Computed values

When IrAl3 (P-6m2) is calculated with GGA-PBEsol, the density is 7.478 g/cc, the mean nearest-neighbour distance is 2.620 Å, the lattice parameter a is 2.889 Å, the unit-cell parameter c is 8.391 Å and the mean Ir-site bond distance (CN = 6) is 2.559 Å.
When ZnSiO3 (Ibam) (-1.5% (001) biaxial strain) is calculated with MACE-MPA-0+D3(BJ) (machine-learned potential) (remark: doubtful: it relaxed to a cell whose proportions differ from the given one's by over 8%), the volume is 12.3 A^3/atom. When unstrained ZnSiO3 (C2/c) is measured, the volume is 11.05 Å³/atom (diffraction).
When cubic Laves phase ZrIr2 is calculated with GGA-PBE, the density is 15.44 g/cc, the mean nearest-neighbour distance is 2.776 Å, the lattice parameter a is 7.424 Å and the mean Zr-site bond distance (CN = 16) is 3.112 Å. In experiments on it, a = 7.359 Å (C15).
When a two-dimensional (2D) nanosheet of P (-0.8% uniaxial strain along the shortest lattice vector) is calculated with GGA-PBEsol, the lattice parameter a is 3.263 Å, the b is 4.463 Å, the mean nearest-neighbour distance is 2.211 Å, the height difference Δz between the highest and lowest atoms is 2.119 Å, the minimum distance from P to its nearest neighbors is 2.211 Å and the longest P–X distance (X = first-shell neighbor) is 2.244 Å.
We ran r²SCAN on TiTa2Ge2Si4 (C2) and found that its calculated band gap E_g is 0.00 eV.
When Mg3ZnS3Se (Pmm2) (biaxially strained by -3% in the (001) plane, cell otherwise fixed) is calculated with WC (remark: doubtful), the hole conductivity effective mass (directional harmonic mean) is 0.838 mₑ.
We ran GW (G0W0 from PBE) on SnWO5 (Pm) and found that its calculated band gap E_g is 1.61 eV.
We ran PBE+D3(BJ) on NbPt3S6Se2 (P2/m) (-3% (100) biaxial strain) and found that its volume is 18.3 A^3/atom.
We ran r²SCAN on Na3SeS2 (P4/mmm) and found that its DOS within ~0.2 eV of E_F is 0.295 states/eV per atom.
We ran GGA-PBE on γ-CuCl (-0.75% (110) biaxial strain) (remark: without LO-TO splitting) and found that its highest phonon wavenumber at q = 0 (without LO–TO splitting) is 142 cm-1. Measurements on unstrained CuCl (F-43m) find a highest zone-centre phonon of 173 cm⁻¹ (single crystal, 80 K, Raman).
When PtIrGeSi (Pmn21) (+2% uniaxial strain along [010]) is calculated with GGA-PBEsol, the lattice parameter a is 3.571 Å, the b is 5.611 Å, the unit-cell parameter c is 6.062 Å, the density is 13.34 g/cc, the mean nearest-neighbour distance is 2.439 Å and the minimum distance from Pt to its nearest neighbors is 2.462 Å.
We ran GW (G0W0 from PBE) on GeSi3 (R3m) (-3% (0001) biaxial strain) and found that its calculated min. direct gap is 2.027 eV.